Simulation summary

When orthorhombic BeMgCl4 in Cmcm is calculated with r2SCAN+rVV10, the magnetic moment per atom is 0.00 μB per atom. We ran r2SCAN on tetragonal Cu3Ir2 in P4/nmm and found that its magnetic moment per atom is 0.00 μB per atom. We ran r2SCAN on tetragonal V7Sc3C8 in I4/m and found that its magnetic moment per atom is 0.00 μB per atom. When orthorhombic Fe6Li3Ge4 in Immm is calculated with r2SCAN, the magnetic moment per atom is 0.00 μB per atom. When Ni2Cu5Sn4Sb4 in Cm is calculated with r2SCAN, the magnetic moment per atom is 0.00 μB per atom. When rhombohedral ordered Mg0.5Hg0.5S in R-3m is calculated with r2SCAN, the magnetic moment per atom is 0.00 μB per atom. We ran r2SCAN on tetragonal HfCeO4 in I41/a and found that its magnetic moment per atom is 0.00 μB per atom. When triclinic Na7EuBe8SiO32As7 in P1 is calculated with r2SCAN (remark: the magnetic order is undecided), the magnetic moment per atom is 0.12 μB per atom. We ran r2SCANh on Ag16PtUTa14O48 in R-3 and found that its magnetic moment per atom is 0.00 μB per atom. When orthorhombic Nb3I6F in Cmce is calculated with r2SCAN+rVV10, the magnetic moment per atom is 0.00 μB per atom. We ran r2SCAN on tetragonal Ta8SbSe in P42/mmc and found that its magnetic moment per atom is 0.00 μB per atom. We ran r2SCAN on Mn5Rh4Au4Sn in Cmmm and found that its magnetic moment per atom is 0.00 μB per atom. We ran HSE06 on cubic V2Al3Pr3O12 in Ia-3d (remark: 4f moments left out) and found that its magnetic moment per atom is 0.20 μB per atom. When orthorhombic V3ZnO8 in Ima2 is calculated with r2SCAN+U (remark: the magnetic order is undecided), the magnetic moment per atom is 0.08 μB per atom. When tetragonal Ga4Au3Ca in P4/mmm is calculated with r2SCAN+rVV10, the magnetic moment per atom is 0.00 μB per atom. We ran r2SCAN on trigonal GaCo3Sc2 in P-3m1 and found that its magnetic moment per atom is 0.00 μB per atom. When rhombohedral SnSr3Te4 in R-3m is calculated with HSE06, the magnetic moment per atom is 0.00 μB per atom. We ran r2SCAN+rVV10 on monoclinic Cd3Pd2 in C2/m and found that its magnetic moment per atom is 0.00 μB per atom. We ran r2SCAN on tetragonal ordered Ba0.5Sr0.5Sc4Ru3Sb in P4mm and found that its magnetic moment per atom is 0.00 μB per atom. We ran r2SCAN+rVV10 on orthorhombic InCs3Sb2 in Ibam and found that its magnetic moment per atom is 0.00 μB per atom. When monoclinic Ta2Sc3S10 in C2/m is calculated with r2SCAN+D4, the magnetic moment per atom is 0.00 μB per atom. We ran r2SCAN on orthorhombic ordered W0.5Mo0.5 in Cmmm and found that its magnetic moment per atom is 0.00 μB per atom. When Cu6Te3S in R3c is calculated with r2SCANh, the magnetic moment per atom is 0.00 μB per atom. We ran r2SCAN on orthorhombic ZnKCsPH in Cmc21 and found that its magnetic moment per atom is 0.00 μB per atom. We ran r2SCAN on tetragonal FeDySi in P4/nmm (remark: 4f moments left out) and found that its magnetic moment per atom is 0.00 μB per atom. In experiments on it, the saturation moment per atom is 1.73 μB (PbFCl type). We ran r2SCAN on hexagonal AlSrSi in P-6m2 and found that its magnetic moment per atom is 0.00 μB per atom. When rhombohedral CoLa2LiO6 in R-3 is calculated with r2SCAN+U, the magnetic moment per atom is 0.00 μB per atom. When tetragonal double perovskite GaSr2SbO6 is calculated with r2SCAN, the magnetic moment per atom is 0.00 μB per atom. We ran r2SCAN on orthorhombic MnHfP in Pnma and found that its magnetic moment per atom is 0.69 μB per atom. When it is measured, the saturation moment per atom is 0.6667 μB (orthorhombic TiNiSi-type, 2 K, magnetometry). When Li2NiTeO6 in P-31c is calculated with r2SCAN+rVV10, the magnetic moment per atom is 0.00 μB per atom. We ran PBEsol on orthorhombic Sc3CsO5 in Pmmm and found that its magnetic moment per atom is 0.00 μB per atom. When LaTa2Ru3 in I4/mmm is calculated with r2SCAN, the magnetic moment per atom is 0.00 μB per atom.